Simulation summary

DFT-LDA predicts that Cd2SnO4 (Pbam) has a formation energy of -1.50 eV/atom.
GGA-PBEsol gives ZrTiNSe (R3m, No. 160) a phonon-limited resistivity at 300 K of 30.2 μΩ cm.
SevenNet-0 (machine-learned potential) predicts that Y2Ni2Te (P-6m2) has a shear modulus (Hill average) of 25.48 GPa, a Young's modulus (Hill average) of 67.71 GPa, an elastic constant C11 of 93.07 GPa, an elastic constant C12 of 56.74 GPa, an elastic constant C13 of 44.80 GPa and an elastic constant C33 of 114.8 GPa.
r2SCAN meta-GGA predicts that silver iodate (R3m, No. 160) has a density of 5.357 g/cm³, a mean distance to the nearest neighbour of 1.945 Å, a lattice constant a of 5.973 Å, a lattice constant c of 8.510 Å and a mean distance from the Ag site to its 12 nearest neighbours of 3.109 Å. When AgIO3 (orthorhombic, Pca21) is measured, the density is 5.89 g/cm³.
PET-OMat-S (machine-learned potential) predicts that MoNi2Cu (P4/mmm, No. 123) has a bulk modulus of 188 GPa.
DFT-LDA gives Mg6ZnCd3 (Cm, No. 8) (remark: doubtful: it includes the strain energy of another functional's geometry) an energy of mixing from Mg3Zn2 and Mg3Cd2 in the Immm structure of 8.652 meV/atom.
r2SCAN meta-GGA predicts that rock-salt MgS (Fm-3m) has a volume of 17.5 Å³/atom. In experiments on it, the volume is 17.61 Å³/atom (diffraction).
r2SCAN meta-GGA gives BaCa (P-3m1) a formation energy of 0.07 eV/atom.
PBEsol+DMFT gives ε-iron (+2.25% shear strain between [0001] and [1-100]) a largest lasting moment of a d shell in the paramagnet of 0.331 μB, a largest instantaneous moment of a d shell of 1.855 μB and a mass enhancement of the quasiparticles of 1.540.
GGA-PBEsol predicts that K2CaGe2S4 (C2/m) (remark: doubtful) has a hole mass (harmonic mean over directions) of 0.541 m_e.
SevenNet-l3i5 (machine-learned potential) gives Cu2ZnGeTe4 (I-4) (+2% uniaxial strain along [100], other dimensions held) a lowest optical phonon at the zone centre (negative if imaginary) of 52.05 cm⁻¹.
optPBE-vdW predicts that VZn (P21/m, No. 11) (on the lattice of VCu) has a density of states within about 0.2 eV of the Fermi level of 0.863 states/eV per atom.
PET-OMat-S (machine-learned potential) predicts that Cu2HgPbS4 (I-42m) has an elastic constant C44 of 26.80 GPa, a Poisson's ratio (Hill average) of 0.347, a longitudinal speed of sound in a polycrystal of 3.748 km/s, a transverse speed of sound in a polycrystal of 1.814 km/s and an elastic Debye temperature of 214.1 K.
HSE06 hybrid DFT gives NiCo2Ga3 (P4/mmm, No. 123) (remark: without LO-TO splitting) a highest zone-center phonon frequency of 254 cm-1.
GGA-PBEsol predicts that Cu3Au-type PdCu3 (at 1.5 GPa) has a computed band gap of 0.00 eV. As measured, PdCu3 (Fm-3m) at ambient pressure has a band gap of 0 eV (a metal, no gap).
r2SCAN meta-GGA predicts that aluminum sulfide (R-3, No. 148) has a density of 2.821 g/cm³, a mean distance to the nearest neighbour of 2.383 Å, a lattice constant a of 6.003 Å, a lattice constant c of 16.99 Å and a mean distance from the Al site to its 6 nearest neighbours of 2.416 Å. Experiment gives Al2S3 (wurtzite) a density of 2550 kg/m³, or 2.55 g/cm³.
GGA-PBEsol gives Al4Pb (I4/m) a density of states within about 0.2 eV of the Fermi level of 0.452 states/eV per atom.
HSE06 hybrid DFT gives 4H-silicon carbide (+0.5% biaxial strain in the (10-10) plane) a computed smallest direct gap of 4.374 eV. Experimentally, unstrained SiC (cubic, F-43m) has a smallest direct gap of 6.0 eV (300 K).
r2SCAN+D3(BJ)-ATM predicts that CsK2Rb2F5 (C2/m) (-3% uniaxial strain along [001], other dimensions held) has a computed band gap of 6.63 eV.
GGA-PBEsol predicts that LiZrAsO5 (C2/c, No. 15) has a formation energy of -2.31 eV/atom.
rev-vdW-DF2 predicts that TiTaSb (I4/mmm, No. 139) has a density of states within about 0.2 eV of the Fermi level of 0.644 states/eV per atom.
GGA-PBEsol predicts that Pd2Au2Al (I4/mmm, No. 139) has a bulk modulus of 177 GPa.
HSE06 hybrid DFT predicts that Sc2NiTl (P4/mmm, No. 123) has a computed band gap of 0.00 eV.
GGA-PBEsol predicts that Mg3Hf2TiIr3Al3 (Imm2, No. 44) has a bulk modulus of 156 GPa.